DFT results

We ran PBE+U on AgCrVO4 (Cmcm) and found that its heat of formation is -1.82 eV per atom.
When ordered Ta0.5Nb0.5C (P-6m2) (+3% [11-20] uniaxial strain) is calculated with LDA, the DOS within ~0.2 eV of E_F is 0.444 states/eV per atom and the avg. Fermi velocity v_F is 5.955 10⁵ m/s.
When YInGa2N4 (Pmmm) (at 15 GPa) is calculated with vdW-DF (remark: doubtful), the DOS within ~0.2 eV of E_F is 0.123 states/eV per atom.
We ran HSE06 on cubic MoF6 (Im-3m) and found that its theoretical bandgap energy is 5.98 eV.
When Cs4TiGeCl12 (R-3m) is calculated with HSE03, the theoretical minimum direct energy gap is 3.390 eV.
When Al2NP (P-6m2) is calculated with PBE+D3(BJ) (remark: doubtful: it relaxed to a cell whose proportions differ from the given one's by over 8%), the V/N is 19.3 Å^3/atom.
When Pd3Fe (Pm-3m) (constrained to the Ni3Fe lattice) is calculated with MACE-MPA-0 (machine-learned potential), the bulk modulus K is 609 GPa. In the lab, Pd3Fe (atomically ordered cubic (Cu3Au type), Pm-3m) shows a bulk modulus of 183 GPa (high-pressure powder neutron diffraction).
When WS2 (P-3m1) is calculated with PBE+D3(BJ), the heat of formation is -0.66 eV per atom. Measurements on WS2 (P63/mmc) find a formation enthalpy of -259.4 kJ/mol (thermochemical tables).